Q: What does HSE06 give for a neutral S vacancy (next to 4 Cd) in MgCd4S2Se3 (space group Cm) (30-atom cell)?
A: The computed widest gap near the Fermi level is 1.956 eV and the computed gap between filled and empty levels is 1.956 eV.

Task: estimate the DD-PBE0 result for V substituting for Ag (site 1 of 2) in Ag3PSe4 (space group Pmn21) (16.7% V).
Answer: computed widest gap near the Fermi level 0.601 eV and computed gap between filled and empty levels 0.601 eV

Task: estimate the HSE06 result for the Cu_Ag defect in Ag2HgGeSe3Te (space group Cm) (1 in 8).
Answer: computed widest gap near the Fermi level 0.418 eV and computed gap between filled and empty levels 0.418 eV

Task: estimate the HSE06 result for a 2D slab of GeO.
Answer: computed widest gap near the Fermi level 3.695 eV and computed gap between filled and empty levels 3.695 eV

Task: estimate the SOGGA result for P substituting for Te (2-fold site) in Ga2Te3 (space group I41md) (1 in 18) (remark: doubtful: the moment doesn't fit the electron count, so bands are partly filled on this k-mesh).
Answer: computed widest gap near the Fermi level 0.614 eV and computed gap between filled and empty levels 0.000 eV
Measurements on undoped Ga2Te3 (sphalerite type, F-43m) find a band gap of 1.1 eV.

Q: What does HISS give for a neutral Pb vacancy (site 1 of 2) in Mg2Pb2SnS5 (space group R3m) (30-atom cell)?
A: The computed widest gap near the Fermi level is 2.007 eV and the computed gap between filled and empty levels is 2.007 eV.

Q: What does HISS give for the Hg_In defect in Cs2RbInI4 (space group P2/m) (1 in 4)?
A: The computed widest gap near the Fermi level is 2.186 eV, the computed gap between filled and empty levels is 1.068 eV, the net spin moment of the cell is 1 μB and the largest spin moment on one atom is 0.513 μB.

Q: What does r2SCANh give for kesterite-type MgCu2SnSe4 (remark: doubtful)?
A: The computed widest gap near the Fermi level is 0.949 eV.

Task: estimate the HSE06 result for the Be_Bi defect in Bi2O2Se (space group I4/mmm) (1 in 10).
Answer: computed widest gap near the Fermi level 1.462 eV and computed gap between filled and empty levels 0.000 eV

Task: estimate the HSE06 result for the Ga_Zn defect in ordered Cd0.8Zn0.2O (space group R3m) (1 in 4).
Answer: computed widest gap near the Fermi level 0.710 eV and computed gap between filled and empty levels 0.000 eV
As measured, Cd0.8Zn0.2O (alloy, Fm-3m) has an optical gap of 2.52 eV (film, Optical gap).

Task: estimate the HSE06 result for the Cu_i^× defect in Sr2NH (space group R-3m) (28-atom cell).
Answer: computed widest gap near the Fermi level 1.017 eV, computed gap between filled and empty levels 1.017 eV, net spin moment of the cell 1 μB and largest spin moment on one atom 0.072 μB

Task: estimate the DD-PBE0 result for LiFeW2O8 (space group C2/c) (remark: not the ground state).
Answer: computed widest gap near the Fermi level 2.923 eV, computed gap between filled and empty levels 2.923 eV and largest spin moment on one atom 4.073 μB
In the lab, it shows an ordered moment of 4.2 μB (for Fe, give or take 0.1, the amplitude of a nearly circular cycloid, at 5 K, by neutron diffraction, on a powder).